Calculated properties

r²SCAN run on monoclinic Ca₃Cd₂Sb₄ in C2/m finished: atomic volume = 29 Å³ per atom
PET-MAD-S 1.6 (machine-learned potential) run on rhombohedral CdTl₄Sb₄S in R3m finished: atomic volume = 35 Å³ per atom
LDA run on tetragonal Nb₂Co in I4/mmm finished: atomic volume = 15 Å³ per atom
PBEsol run on Ni2AuSn in Fm-3m finished: atomic volume = 14 Å³ per atom
OFR2 run on Pt finished: atomic volume = 15 Å³ per atom [experiment: volume = 15.09 Å³/atom (diffraction)]
HSE06 run on tetragonal Pt₅ZnSe in P4/mmm finished: atomic volume = 16 Å³ per atom
r²SCAN run on monoclinic Na₄GaI₅ in C2/m finished: atomic volume = 34 Å³ per atom
PET-OMat-S+D3(BJ) (machine-learned potential) run on cubic InN in F-43m, (001)-plane biaxial strain: -1.6% finished: atomic volume = 16 Å³ per atom [experiment: unstrained InN (P63mc): volume = 15.39 Å³/atom (diffraction)]
SevenNet-l3i5 (machine-learned potential) run on orthorhombic Y₂ScInN₄ in Cmmm, under uniaxial strain of -3% in the [010] direction finished: atomic volume = 14 Å³ per atom
r²SCAN+rVV10 run on orthorhombic ScAlO₃ in Pmc2₁ finished: atomic volume = 10 Å³ per atom [experiment: ScAlO3 (Pnma): volume = 9.30 Å³/atom (283 K, diffraction)]
r²SCAN run on rhombohedral CaNi₂Al in R-3m finished: atomic volume = 18 Å³ per atom
PBEsol run on K2AuBr3Cl in Amm2 finished: atomic volume = 32 Å³ per atom
optPBE-vdW run on Rb2Li4PSb in Pmm2 finished: atomic volume = 27 Å³ per atom
PET-OMat-S (machine-learned potential) run on hexagonal Ta₃AsP₂ in P-6m2 finished: atomic volume = 16 Å³ per atom
PET-OMat-S (machine-learned potential) run on monoclinic LaYSbSe in P2/m finished: atomic volume = 29 Å³ per atom
PBEsol run on GaAlPBi in P3m1 finished: atomic volume = 25 Å³ per atom
PET-OMAD-S (machine-learned potential) run on hexagonal TaS in P-6m2 finished: atomic volume = 15 Å³ per atom
GAM run on HfNbCN in R3m finished: atomic volume = 11 Å³ per atom
r²SCAN+SOC run on V5Si in Cmmm finished: atomic volume = 13 Å³ per atom
GFN1-xTB (tight binding) run on trigonal Sn₂Ge₅Si in P3m1, under uniaxial strain of +1.5% in the [0001] direction finished: atomic volume = 26 Å³ per atom
r²SCAN+D4 run on trigonal In₆PAs₃Sb₂ in P3m1 finished: atomic volume = 30 Å³ per atom
PET-OMat-S (machine-learned potential) run on cubic Co₃Ni in Pm-3m finished: atomic volume = 11 Å³ per atom
r²SCAN+D3(BJ) run on InS in R-3m finished: atomic volume = 26 Å³ per atom [experiment: InS (Pnnm): volume = 23.29 Å³/atom (diffraction)]
PBEsol run on hexagonal SrZn₅ in P6/mmm finished: atomic volume = 18 Å³ per atom [experiment: SrZn5 (Pnma): volume = 19.59 Å³/atom (diffraction)]
r²SCAN run on hexagonal CuSn in P6/mmm finished: atomic volume = 19 Å³ per atom [experiment: CuSn (P63/mmc): volume = 19.33 Å³/atom (diffraction)]
PBEsol run on orthorhombic Ag₂GeTe₂S in Cmc2₁, 3 GPa finished: atomic volume = 26 Å³ per atom
HSE03+SOC run on PdZn3 in I4/mmm finished: atomic volume = 14 Å³ per atom
r²SCAN run on triclinic In₂Ga₄NP₄As in P1, (100)-plane biaxial strain: +1% finished: atomic volume = 21 Å³ per atom
vdW-DF-cx run on orthorhombic Ba₂Cd₂Au₄ZnAg in C222 finished: atomic volume = 24 Å³ per atom
r²SCAN run on orthorhombic HfW₂TiO₈ in Imm2 finished: atomic volume = 11 Å³ per atom
r²SCAN-L run on tetragonal AgSn in I4₁/amd finished: atomic volume = 22 Å³ per atom
r²SCAN run on tetragonal Rh₅CuAl₄ in P4/mmm finished: atomic volume = 13 Å³ per atom